First-principles data

Within PET-MAD-S 1.6 (machine-learned potential), V2Zr2HfN5 [R-3m, No. 166] is found to have a formation energy per atom of -1.62 eV atom⁻¹.
SnHfCd2O6 [C2/m, No. 12] was studied in LAK (remark: doubtful: it includes the strain energy of another functional's geometry), where its formation energy per atom equals -2.35 eV atom⁻¹.
Within LDA, PdCu2Sn [P-6m2] is found to have a formation energy per atom of 0.08 eV atom⁻¹.
Within MACE-MPA-0 (machine-learned potential), Ta5W [P2/m, No. 10] is found to have a formation energy per atom of -0.02 eV atom⁻¹.
SnSi3C2Ge2 [P3m1, No. 156] was studied in PET-OMat-S (machine-learned potential), where its formation energy per atom equals 0.43 eV atom⁻¹.
Within PBEsol, Y2Re4SnGeC2 [Amm2] is found to have a formation energy per atom of -0.15 eV atom⁻¹.
Within r²SCAN, PbTiSr2O6 [Amm2, No. 38] (remark: doubtful: it includes the strain energy of another functional's geometry) is found to have a formation energy per atom of -2.63 eV atom⁻¹.
Pb4As2S5Te2 [R-3m, No. 166] was studied in r2SCAN+rVV10, where its formation energy per atom equals -0.45 eV atom⁻¹.
Within PBEsol, YCu4Al8 [I4/mmm] (remark: doubtful: it includes the strain energy of another functional's geometry) is found to have a formation energy per atom of -0.32 eV atom⁻¹.
MoTi4C2N3 [R3m, No. 160] was studied in TPSS (remark: doubtful: it includes the strain energy of another functional's geometry), where its formation energy per atom equals -1.25 eV atom⁻¹.
Within PET-OMat-S (machine-learned potential), RuCoAs [P4/nmm] is found to have a formation energy per atom of -0.07 eV atom⁻¹.
Within PBE, SnGe3S4 [C2/m] (remark: doubtful: it includes the strain energy of another functional's geometry) is found to have a formation energy per atom of -0.24 eV atom⁻¹.
MoZrN2 [P-3m1, No. 164] was studied in SCAN (remark: doubtful: it includes the strain energy of another functional's geometry), where its formation energy per atom equals -0.97 eV atom⁻¹.
SnSb2Te4 [R-3m, No. 166] was studied in PET-MAD-S 1.6 (machine-learned potential) (remark: doubtful: it includes the strain energy of another functional's geometry), where its formation energy per atom equals -0.18 eV atom⁻¹. As measured, it has a formation enthalpy of -140.4 kJ/mol (298 K, EMF).
Zr5Sn3 [P63/mcm] was studied in PBEsol, where its formation energy per atom equals -0.65 eV atom⁻¹. Experimentally, it has a formation enthalpy of -569.6 kJ/mol (direct synthesis calorimetry).
KLaTi2O6 [Amm2] was studied in PBEsol, where its formation energy per atom equals -3.19 eV atom⁻¹.